Simulation summary

Compound	Space group	System	Method	Remark	Result	expt.
tetragonal B₄PAsSb₂	I-42m, No. 121	-	PET-OMat-S+D3(BJ) (machine-learned potential)	doubtful	average lattice thermal conductivity at 300 K 157.4 W/m·K; κ_lat ⊥ c at 300 K 171.4 W/m·K; lattice thermal conductivity κL along c at 300 K 129.3 W/m·K; orientation-averaged phonon thermal conductivity at 300 K for isotopically pure material 175.3 W/m·K	-
sulvanite Cu3NbSe4	P-43m	-	PET-OMAD-S (machine-learned potential)	-	average lattice thermal conductivity at 300 K 5.330 W/m·K; orientation-averaged phonon thermal conductivity at 300 K for isotopically pure material 5.405 W/m·K	-
cubic lithium zinc phosphide (LiZnP)	F-43m, No. 216	-	DFT (PBEsol)	-	average lattice thermal conductivity at 300 K 10.13 W/m·K; orientation-averaged phonon thermal conductivity at 300 K for isotopically pure material 10.35 W/m·K	-
trigonal Al₂BP₃	P3m1, No. 156	-	PET-OMat-S (machine-learned potential)	-	average lattice thermal conductivity at 300 K 28.94 W/m·K; κ_lat ⊥ c at 300 K 27.82 W/m·K; lattice thermal conductivity κL along c at 300 K 31.16 W/m·K; orientation-averaged phonon thermal conductivity at 300 K for isotopically pure material 29.04 W/m·K	-
rock-salt barium selenide	-	-	PET-OMAD-S (machine-learned potential)	-	average lattice thermal conductivity at 300 K 5.969 W/m·K; orientation-averaged phonon thermal conductivity at 300 K for isotopically pure material 6.062 W/m·K	-
rock-salt calcium selenide	-	-	PET-OMAD-S (machine-learned potential)	-	average lattice thermal conductivity at 300 K 14.66 W/m·K; orientation-averaged phonon thermal conductivity at 300 K for isotopically pure material 15.81 W/m·K	-
sphalerite zinc selenide	-	-	PET-OMat-S (machine-learned potential)	-	average lattice thermal conductivity at 300 K 15.88 W/m·K; orientation-averaged phonon thermal conductivity at 300 K for isotopically pure material 16.73 W/m·K	thermal conductivity = 18 W/(m K) (polycrystal, CVD)
rhombohedral ordered Sc₀.₅Al₀.₅N	R-3m, No. 166	-	PET-OMat-S (machine-learned potential)	-	average lattice thermal conductivity at 300 K 16.42 W/m·K; κ_lat ⊥ c at 300 K 17.16 W/m·K; lattice thermal conductivity κL along c at 300 K 14.92 W/m·K; orientation-averaged phonon thermal conductivity at 300 K for isotopically pure material 16.42 W/m·K	-
cubic boron arsenide	-	+1.2% biaxial strain in the (111) plane	PET-OMAD-S (machine-learned potential)	-	average lattice thermal conductivity at 300 K 730.9 W/m·K; κ_lat ⊥ c at 300 K 725.1 W/m·K; lattice thermal conductivity κL along c at 300 K 742.6 W/m·K; orientation-averaged phonon thermal conductivity at 300 K for isotopically pure material 796.0 W/m·K	unstrained BAs (F-43m): thermal conductivity = 1200 W/(m K) (300 K), thermal conductivity = 1000 W/(m K); unstrained BAs (zincblende, F-43m): thermal conductivity = 1180 W/(m K) (single crystal, 298 K, isotopically pure 11B, highest of many spots, time-domain thermoreflectance)
germanium disulfide-II	-	-	PET-MAD-S 1.6 (machine-learned potential)	-	average lattice thermal conductivity at 300 K 8.113 W/m·K; κ_lat ⊥ c at 300 K 7.305 W/m·K; lattice thermal conductivity κL along c at 300 K 9.729 W/m·K; orientation-averaged phonon thermal conductivity at 300 K for isotopically pure material 8.375 W/m·K	-
CuAu-ordered GaAlAs2	P-4m2	+2.4% biaxial strain in the (110) plane	PET-MAD-S 1.6 (machine-learned potential)	-	average lattice thermal conductivity at 300 K 38.45 W/m·K; κ_lat ⊥ c at 300 K 40.08 W/m·K; lattice thermal conductivity κL along c at 300 K 35.18 W/m·K; orientation-averaged phonon thermal conductivity at 300 K for isotopically pure material 39.21 W/m·K	unstrained Al0.5Ga0.5As (alloy, F-43m): thermal conductivity = 11 W/(m K) (alloy)
delafossite copper gallium oxide	-	+1.2% biaxial strain in the (0001) plane	PET-OMat-S (machine-learned potential)	-	average lattice thermal conductivity at 300 K 15.97 W/m·K; κ_lat ⊥ c at 300 K 11.18 W/m·K; lattice thermal conductivity κL along c at 300 K 25.55 W/m·K; orientation-averaged phonon thermal conductivity at 300 K for isotopically pure material 16.17 W/m·K	-
rhombohedral barium titanate	-	at 2.5 GPa	PET-OMAD-S (machine-learned potential)	-	average lattice thermal conductivity at 300 K 6.907 W/m·K; κ_lat ⊥ c at 300 K 6.832 W/m·K; lattice thermal conductivity κL along c at 300 K 7.057 W/m·K; orientation-averaged phonon thermal conductivity at 300 K for isotopically pure material 6.936 W/m·K	BaTiO3 (P4mm) at ambient pressure: thermal conductivity = 3 W/(m K) (ceramic), thermal conductivity = 4.2 W/(m K) (single crystal, in the basal plane, 295 K, scanning thermal microscopy), thermal conductivity = 2.6 W/(m K) (single crystal, along c, 295 K, frequency-domain thermoreflectance)
calcite (calcium carbonate)	-	+1.6% biaxial strain in the (0001) plane	PET-OMAD-S (machine-learned potential)	-	average lattice thermal conductivity at 300 K 3.326 W/m·K; κ_lat ⊥ c at 300 K 3.278 W/m·K; lattice thermal conductivity κL along c at 300 K 3.422 W/m·K; orientation-averaged phonon thermal conductivity at 300 K for isotopically pure material 3.341 W/m·K	unstrained CaCO3 (calcite, R-3c): thermal conductivity = 3.6 W/(m K) (298 K, average of literature measurements, mostly 20-35 C), thermal conductivity = 3.51 W/(m K) (single crystal, in the basal plane, 303 K), thermal conductivity = 5.4 W/(m K) (single crystal, along c, 273 K)
tetragonal Na₂HgO₂	I4/mmm, No. 139	at 5 GPa	PET-OMAD-S (machine-learned potential)	-	average lattice thermal conductivity at 300 K 9.268 W/m·K; κ_lat ⊥ c at 300 K 9.189 W/m·K; lattice thermal conductivity κL along c at 300 K 9.425 W/m·K; orientation-averaged phonon thermal conductivity at 300 K for isotopically pure material 9.341 W/m·K	-
GaAl2N3	P3m1	-	PET-OMAD-S (machine-learned potential)	-	average lattice thermal conductivity at 300 K 129.6 W/m·K; κ_lat ⊥ c at 300 K 152.8 W/m·K; lattice thermal conductivity κL along c at 300 K 83.25 W/m·K; orientation-averaged phonon thermal conductivity at 300 K for isotopically pure material 136.5 W/m·K	-
wurtzite cadmium selenide	P6₃mc, No. 186	at 3 GPa	PET-OMAD-S (machine-learned potential)	-	average lattice thermal conductivity at 300 K 3.874 W/m·K; κ_lat ⊥ c at 300 K 3.641 W/m·K; lattice thermal conductivity κL along c at 300 K 4.341 W/m·K; orientation-averaged phonon thermal conductivity at 300 K for isotopically pure material 3.945 W/m·K	CdSe (P63mc) at ambient pressure: thermal conductivity = 9 W/(m K) (300 K, approximate); CdSe (hexagonal, P63mc): thermal conductivity = 6.9 W/(m K) (single crystal, along c, undoped); CdSe (hexagonal, point group 6mm, P63mc) at ambient pressure: thermal conductivity = 6.2 W/(m K) (single crystal, in the basal plane, 293 K)
magnesium aluminate spinel	Fd-3m, No. 227	-	PET-OMAD-S (machine-learned potential)	-	average lattice thermal conductivity at 300 K 30.62 W/m·K; orientation-averaged phonon thermal conductivity at 300 K for isotopically pure material 31.02 W/m·K	thermal conductivity = 14.6 W/(m K) (spinel, 300 K)
2H delafossite silver aluminate	-	at 4 GPa	PET-OMat-S (machine-learned potential)	-	average lattice thermal conductivity at 300 K 42.42 W/m·K; κ_lat ⊥ c at 300 K 45.45 W/m·K; lattice thermal conductivity κL along c at 300 K 36.34 W/m·K; orientation-averaged phonon thermal conductivity at 300 K for isotopically pure material 43.04 W/m·K	-
ε-FeSi	P213	at 6 GPa	PET-OMAD-S (machine-learned potential)	-	average lattice thermal conductivity at 300 K 18.31 W/m·K; orientation-averaged phonon thermal conductivity at 300 K for isotopically pure material 18.57 W/m·K	FeSi (P213) at ambient pressure: thermal conductivity = 10.1 W/(m K) (293 K)
Mg2SiS4	Fd-3m	-	PET-OMAD-S+D3(BJ) (machine-learned potential)	-	average lattice thermal conductivity at 300 K 10.44 W/m·K; orientation-averaged phonon thermal conductivity at 300 K for isotopically pure material 10.56 W/m·K	-
tetragonal In₂GaP₃	I-4m2, No. 119	-	PET-OMat-S (machine-learned potential)	-	average lattice thermal conductivity at 300 K 38.89 W/m·K; κ_lat ⊥ c at 300 K 42.74 W/m·K; orientation-averaged phonon thermal conductivity at 300 K for isotopically pure material 39.70 W/m·K	-
3C-gallium phosphide	-	at 1.5 GPa	PET-MAD-S 1.6 (machine-learned potential)	-	average lattice thermal conductivity at 300 K 109.7 W/m·K; orientation-averaged phonon thermal conductivity at 300 K for isotopically pure material 121.8 W/m·K	GaP (cubic, F-43m) at ambient pressure: thermal conductivity = 0.77 W/(cm K) (300 K)
tetragonal Al₃PSb₂	I-4m2, No. 119	-	PET-MAD-S 1.6+D3(BJ) (machine-learned potential)	-	average lattice thermal conductivity at 300 K 29.72 W/m·K; κ_lat ⊥ c at 300 K 32.43 W/m·K; orientation-averaged phonon thermal conductivity at 300 K for isotopically pure material 30.27 W/m·K	-